First-principles data

Q: What does PBE+U give for rock-salt SmTe [Fm$\bar{3}$m] (explicit 4f valence electrons)?
A: The calculated band gap is 0.30 eV.
As measured, it has a band gap of 0.63 eV.

Q: What does AM05 give for Cs$_{2}$W$_{3}$O$_{9}$(TeO$_{3}$) [P6$_{3}$]?
A: The bulk modulus is 47 GPa.

Task: estimate the LDA result for cuprostibite (Cu$_{2}$Sb).
Answer: volume 15.3 Å³ per atom
In the lab, it shows a volume of 16.28 Å³/atom (diffraction).

Q: What does r2SCAN+rVV10, corrected for spin-orbit coupling give for D022 TaAl$_{3}$ [I4/mmm]?
A: The formation energy is -0.36 eV per atom.
In the lab, TaAl3 (I4/mmm) shows a formation enthalpy of -26.1 kcal/mol (298 K).

Task: estimate the BLYP result for BiTeI [P3m1] (remark: it relaxed far from the starting structure).
Answer: electronic permittivity 5.71
Measurements on BiTeI (P3m1) find an electronic permittivity of 19 (in the basal plane).

Q: What does PET-OMATPES (a learned potential that was trained on r2SCAN), at its own relaxed structure and not DFT's give for hexagonal Mn$_{5}$Si$_{3}$?
A: The volume is 12.7 Å³ per atom.
Measurements on Mn5Si3 (P63/mcm) find a volume of 12.44 Å³/atom (diffraction).

Q: What does rev-vdW-DF2 give for orpiment (As2S3) [P21/c]?
A: The formation energy is -0.16 eV per atom.
In experiments on it, the formation enthalpy is -92 kJ/mol (with the value derived for the crystal, at 298 K, by fluorine combustion calorimetry).

Task: estimate the BLYP result for Cs$_{2}$SnI$_{6}$ [Fm$\bar{3}$m].
Answer: volume 55.1 Å³ per atom
In experiments on it, the volume is 43.67 Å³/atom (293 K, diffraction).

Q: What does HSEsol give for Ag$_{2}$WO$_{4}$ [Pnn2]?
A: The calculated band gap is 3.31 eV.
As measured, it has an optical gap of 3.22 eV (at an unstated temperature, on a commercial sample).

Task: estimate the r2SCANh result for TlAsS$_{2}$ [P2$_{1}$/c].
Answer: formation energy -0.34 eV per atom

Task: estimate the PET-OMATPES (a learned potential that was trained on r2SCAN), at its own relaxed structure and not DFT's result for monoclinic MoO$_{2}$ (remark: in space group P4_2/mnm).
Answer: formation energy -2.00 eV per atom
As measured, MoO2 (P21/c) has a formation enthalpy of -589 kJ/mol (monoclinic).

Q: What does revTPSS give for YAl$_{2}$ [Fd$\bar{3}$m]?
A: The volume is 20.0 Å³ per atom.